Computed values

Compound; Symmetry; System; experiment; Method; Remark; Result
InAl3PSb3; Pmm2; -; -; DFT-HSE06; -; calculated VBM–CBM gap 1.13 eV
Zr3VO; Pm-3m; -; -; DFT-HSE06; -; "N(E) within ~0.2 eV of EF 0.550 states/eV per atom; Voigt–Reuss–Hill shear modulus 85.70 GPa; polycrystalline Young's modulus (Hill) 217.5 GPa; elastic tensor component C11 247.2 GPa; elastic tensor component C12 111.6 GPa; elastic tensor component C44 100.2 GPa"
Ta3Ru; Immm; -; -; PET-OMat-S (machine-learned potential); -; frequency of the lowest Γ-point optical mode (negative values denote imaginary frequencies) 123.4 cm^-1
LuMoN3; Ama2; -; -; r2SCAN+rVV10; -; electron effective mass 1.02 m_e
AlPt3; Pm-3m; -; -; HISS; -; calculated VBM–CBM gap 0.00 eV
rhombohedral arsenic telluride; -; -4.5% uniaxial strain along [0001]; unstrained As2Te3 (R-3m): highest zone-centre phonon = 198.3 cm⁻¹ (powder, 295 K, Raman scattering); DFT (LDA); without LO-TO splitting; ω_max(Γ) 184 cm^-1
Mo2SiGe; Cmmm; -; -; r2SCAN-L; -; "N(E) within ~0.2 eV of EF 0.860 states/eV per atom; mean magnitude of the group velocity on the Fermi surface 5.008 10⁵ m/s"
Mg2CdSe3; Cc; -; -; MACE-MPA-0+D3(BJ) (machine-learned potential); -; volume 26.9 Å³/atom
rock-salt scandium monosulfide; -; -; -; PET-OMAD-S (machine-learned potential); -; "longitudinal sound velocity vl (polycrystalline) 6.976 km s⁻¹; polycrystalline shear wave velocity 3.941 km s⁻¹; θD from the mean sound velocity 507.3 K"
K3HF2; Immm; -; -; DFT-r2SCAN; -; "frequency of the lowest Γ-point optical mode (negative values denote imaginary frequencies) 104.9 cm^-1; mean electronic dielectric constant ε∞ 2.140; long-wavelength index of refraction (isotropic average) 1.463"
anti-CdCl2-type diyttrium carbide; -; -0.8% biaxial strain in the (0001) plane; -; DFT-r2SCAN; -; frequency of the lowest Γ-point optical mode (negative values denote imaginary frequencies) 130.8 cm^-1
SnPt3Se8; C2/m; -; -; HSE06+D3(BJ); -; calculated minimum direct band gap 1.104 eV